PET-MAD-S 1.6 (machine-learned potential) gives zinc-blende gallium(III) phosphide (space group F-43m) an average volume per atom of 20.2 Å³/atom. In experiments on GaP (F-43m), the volume is 20.24 Å³/atom (diffraction). DFT (PBE) gives In6P5As (space group Cm) (remark: doubtful: the gap is so narrow that the bands may be inverted) a me* of 0.03 m0. DFT (PBE) gives HfNi6Ge4Si2 (space group P6/mmm) a magnetization M of 0.00 μB/atom. MACE-MPA-0 (machine-learned potential) gives PbHgTe2 (space group P4/mmm) a bulk elastic modulus of 35 GPa. HSE06 hybrid DFT predicts that Sc2Ge2Te5 (space group P-3m1) (-1.6% biaxial strain in the (10-10) plane) has a calculated bandgap energy of 0.87 eV. HSE06@PBE predicts that InGa3Al2P2As4 (space group P1) (+2% uniaxial strain along [100], other dimensions held) has a calculated lowest direct band-gap energy E_dir of 1.659 eV. DFT (PBE) gives NbRu2Al (space group P4/mmm) (+2.4% uniaxial strain along [100]) an average volume per atom of 14.9 Å³/atom. In experiments on unstrained NbRu2Al (Fm-3m), the volume is 14.43 Å³/atom (diffraction). DFT-LDA predicts that In2CuSn (space group C2/m) (at 0.5 GPa) has a density of states within about 0.2 eV of the Fermi energy of 0.390 states/eV per atom and a mean magnitude of the group velocity on the Fermi surface of 11.08 10⁵ m/s. HSE06@PBE predicts that PbBrI (space group R3m) has a calculated bandgap energy of 3.09 eV. HSE06@PBE gives Hf3N4 (space group Fd-3m) a calculated bandgap energy of 2.00 eV. When Hf3N4 (I-43d) is measured, the band gap is 1.8 eV (at an unstated temperature, by x-ray absorption and emission). DFT (PBEsol) predicts that Cu2NF (space group P-4m2) (at 10 GPa) has a density of states within about 0.2 eV of the Fermi energy of 0.300 states/eV per atom and a mean magnitude of the group velocity on the Fermi surface of 3.677 10⁵ m/s. DFT (PBEsol) predicts that ZrNb2IrSi4 (space group Pm) has a ΔHf of -0.61 eV/atom. DFT (PBEsol) predicts that InSc3O6 (space group Cm) has a me* of 0.62 m0. PET-OMAD-S (machine-learned potential) gives CdSnSb2 (space group R3m) (remark: without LO-TO splitting) a highest phonon wavenumber at q = 0 (without LO–TO splitting) of 186 cm-1. WC gives cubic antiperovskite Mn3InC a density of states within about 0.2 eV of the Fermi energy of 0.854 states/eV per atom, an electron spin polarization in an energy window around EF of -35.99 % and a maximum spin magnetic moment on a single atom of 1.464 Bohr magnetons. SevenNet-0 (machine-learned potential) gives HfCoVSi2 (space group I-4m2) an elastic stiffness c11 of 179.9 GPa, an elastic stiffness c12 of 184.7 GPa, an elastic stiffness c13 of 155.1 GPa, an elastic stiffness c33 of 267.8 GPa and an elastic stiffness c44 of 56.75 GPa.